Simulation summary

- CaHfSi₂(010) slab (Amm2, #38), 4.0 Å film: LDA density of states at the Fermi level 0.913 states/eV per atom
- W2Co2BP (Pmn21): PBE density of states within about 0.4 eV of the Fermi level 0.617 states/eV per atom
- MoSi2-type FeAl₂(100) slab (I4/mmm, #139), 8.9 Å film: PBE (remark: doubtful) work function 4.2 eV
- CuBiS2 (Pnma): PBEsol lattice constant a 6.166 Å, lattice constant b 3.886 Å, lattice constant c 14.21 Å, density 6.569 g/cm³, mean distance to the nearest neighbour 2.357 Å, shortest distance between two atoms 2.267 Å; vs experiment: a = 6.134, b = 3.911, c = 14.548 Å (diffraction, on the paper's own axes), density 6.38 g/cm³ (emplectite, 298 K, specific gravity)
- CSi₇ (R3m, #160), Al-on-C substitution (Al_C), 1 in 4: PW91 density of states within about 0.4 eV of the Fermi level 0.176 states/eV per atom
- SnSi₂Ge₃(112̄0) slab (P3m1, #156), 4.1 Å film, hydrogen-capped: r2SCAN ionization energy 5.1 eV
- WN (tungsten mononitride) (P6₃mc, #186): PBE density of states within about 0.4 eV of the Fermi level 0.638 states/eV per atom
- mohite (dicopper tin trisulfide), (010) face, 17.1 Å film: PBEsol ionization energy 4.9 eV; vs experiment: Cu2SnS3 (Cc): ionisation energy 5.18 eV (powder, photoemission yield spectroscopy)
- Ba₂HfZrO₆ (P4/mmm, #123), neutral missing O atom (v_O) (next to 2 Hf), 30-atom cell: PBEsol calculated widest gap near the Fermi level 2.701 eV, calculated gap between filled and empty levels 0.093 eV
- Ti3Cr3Al2C4 (P3m1), Nb substituting for Ti (site 3 of 3), 11.1% Nb: PBE lattice constant a 3.005 Å, lattice constant c 17.87 Å, mean distance from the doped site to its 6 nearest neighbours 2.205 Å, change in volume per atom 0.600 %
- GaS (R-3m), sheet, 1 layer: PBEsol+D3(BJ) ionization energy 6.3 eV; vs experiment: GaS (P63/mmc): ionisation energy 6.5 eV (ultraviolet photoemission in ultrahigh vacuum)
- Al2S3 (R-3c): r²SCAN+D4 (remark: doubtful: it includes the strain energy of another functional's geometry) formation energy -1.3 eV per atom; vs experiment: Al2S3 (P61): formation enthalpy -724 kJ/mol, or -1.501 eV/atom (single crystal, 298 K)